{"compound": "orthorhombic PbCl2", "space_group": "Cmce", "system": "in the PbBr2 lattice", "method": "PBE0@PBE", "theoretical band gap Eg [eV]": 4.67, "lab value": "PbCl2 (Pnma): band gap = 4.86 eV (probably a direct gap, at an unstated temperature, from optical spectra, on microcrystals embedded in NaCl)"}
{"compound": "orthorhombic Sb2Se3", "method": "vdW-DF", "theoretical band gap Eg [eV]": 0.99, "lab value": "band gap = 1.2 eV (orthorhombic)"}
{"compound": "orthorhombic ordered Hf0.5Ti0.5WO5", "space_group": "Pmm2", "method": "r²SCAN", "theoretical band gap Eg [eV]": 0.49}
{"compound": "cubic CdAl2Se4", "space_group": "Fd-3m", "method": "HSE06@PBE", "theoretical band gap Eg [eV]": 2.13, "lab value": "CdAl2Se4 (I-4): band gap = 3.08 eV (13 K, optical energy gap)"}
{"compound": "monoclinic Ge5SiP6", "space_group": "Cm", "system": "uniaxial strain ε = -1.2% along [100]", "method": "LDA", "theoretical band gap Eg [eV]": 0.25}
{"compound": "rhombohedral ordered Al1.5Ga0.5S3", "space_group": "R3", "system": "uniaxial strain ε = +2.25% along [0001]", "method": "WC", "theoretical band gap Eg [eV]": 1.68}
{"compound": "Zn2SSe", "space_group": "P3m1", "system": "+1.5% uniaxial strain along [11-20]", "method": "HSE06@PBE", "theoretical band gap Eg [eV]": 2.42}
{"compound": "rhombohedral PbMgS2", "space_group": "R3m", "system": "under 1.5 GPa", "method": "SCAN", "theoretical band gap Eg [eV]": 1.34}
{"compound": "orthorhombic ordered Ta0.4Nb0.6C", "space_group": "Immm", "system": "+1.5% strain along the [100] axis, no transverse cell relaxation", "method": "PBEsol", "theoretical band gap Eg [eV]": 0.00}
{"compound": "ScGaAl2O6", "space_group": "Cm", "system": "on the lattice of GdGaAl2O6", "method": "r2SCAN+rVV10", "theoretical band gap Eg [eV]": 3.73}
{"compound": "cubic Ca2SbPO6", "space_group": "Fm-3m", "system": "under 8 GPa", "method": "LDA", "theoretical band gap Eg [eV]": 2.06}
{"compound": "monoclinic Y2HfZrO7", "space_group": "Cm", "system": "in the Y2HfTiO7 lattice", "method": "PBE", "theoretical band gap Eg [eV]": 3.69}
{"compound": "BN", "system": "free-standing 2D crystal", "method": "WC", "theoretical band gap Eg [eV]": 4.65}
{"compound": "orthorhombic ordered Si0.5Ge0.5", "space_group": "Pmma", "method": "r²SCAN", "theoretical band gap Eg [eV]": 0.60, "lab value": "Si0.5Ge0.5 (alloy, amorphous): optical gap = 1.43 eV (film, hydrogenated a-Si,Ge:H, about 50 at.% Ge, magnetron sputtered, Tauc plot)"}
{"compound": "tetragonal ordered In0.5Al0.5P", "space_group": "P-4m2", "system": "+1% strain along the [110] axis, no transverse cell relaxation", "method": "PBE", "theoretical band gap Eg [eV]": 1.50, "lab value": "In0.5Al0.5P (zincblende random alloy, F-43m): smallest direct gap = 2.6 eV (film, low-temperature optical absorption)"}
{"compound": "orthorhombic SnSi2Ge3", "space_group": "Imm2", "method": "HSE06@PBE", "theoretical band gap Eg [eV]": 0.78}